Calculated properties

BaMgAu [P6̄2m] by TM (remark: doubtful: the cells may differ in a second way, such as a distortion that only some of them made, so their differences needn't come from the stated change) → density of states within about 0.2 eV of the Fermi level 0.785 states/eV per atom
KScIn₂Br₆ [R3], under 6 GPa by PET-OMat-S (machine-learned potential) → volume 28.1 Å³ per atom
La₄Al₃Cd [C2/m] by PET-OMAD-S (machine-learned potential) → volume 25.8 Å³ per atom
B2 MnPd [Pm-3m], -1% biaxial strain in the (111) plane by SevenNet-l3i5 (machine-learned potential) (remark: not the ground state) → volume 15.1 Å³ per atom; vs observed: unstrained MnPd (Pm-3m): volume = 15.63 Å³/atom (diffraction)